With DFT (LDA), we obtain for CsPbI₂Br (P4/mmm) (at 4 GPa) a volume per atom of 38.5 Å³ per atom. Measurements on CsPbI2Br (P21/m) at ambient pressure find a volume of 48.16 Å³/atom (295 K, diffraction). Calculations on MgCd₂ZnO₄ (P3m1) with SevenNet-l3i5 (machine-learned potential) yield a volume per atom of 14.6 Å³ per atom. With SevenNet-l3i5 (machine-learned potential), we obtain for PbGe (F4̄3m) a volume per atom of 33.5 Å³ per atom. With DFT (LDA), we obtain for ordered CdS₀.₅Se₀.₅ (P4/nmm) a volume per atom of 20.7 Å³ per atom. With PBE+D3(BJ), we obtain for CdGa₂As₂ (Cmmm) a volume per atom of 20.5 Å³ per atom. With WC, we obtain for Si-II a volume per atom of 15.1 Å³ per atom. When Si (Fd-3m) is measured, the volume is 20.02 Å³/atom (diffraction). Calculations on Hf2Ti2CrN5 (I4mm) with DFT-PBEsol yield a volume per atom of 10.1 Å³ per atom. With DFT-PBE, we obtain for Nd3FeCo8Cd6 (Cmmm) a volume per atom of 17.9 Å³ per atom. With PET-MAD-S 1.6 (machine-learned potential), we obtain for Li5TaO5 (C2/m) (-0.8% uniaxial strain along [100]) a volume per atom of 9.6 Å³ per atom. Calculations on SnSiGe2 (R3m) (-3% biaxial strain in the (0001) plane) with DFT-PBE yield a volume per atom of 24.9 Å³ per atom. Calculations on NaTaSO2 (P4/mmm) (+1% biaxial strain in the (110) plane) with MACE-MPA-0+D3(BJ) (machine-learned potential) yield a volume per atom of 15.7 Å³ per atom. Calculations on In₆As (R3̄m) with DFT-PBE yield a volume per atom of 34.3 Å³ per atom. With DFT-PBE, we obtain for CuZn5Te6 (P3m1) a volume per atom of 28.9 Å³ per atom. Calculations on α-Sn with DFT-r2SCAN yield a volume per atom of 35.4 Å³ per atom. In experiments on it, the volume is 34.19 Å³/atom (diffraction). With DFT-PBEsol, we obtain for HfVN₂ (P6̄m2) a volume per atom of 9.9 Å³ per atom. Calculations on RbBe2BO3F2 (R32) (-1% uniaxial strain along [0001]) with PET-OMAD-S (machine-learned potential) yield a volume per atom of 12.5 Å³ per atom. Measurements on unstrained RbBe2BO3F2 (R32) find a volume of 12.53 Å³/atom (293 K, diffraction).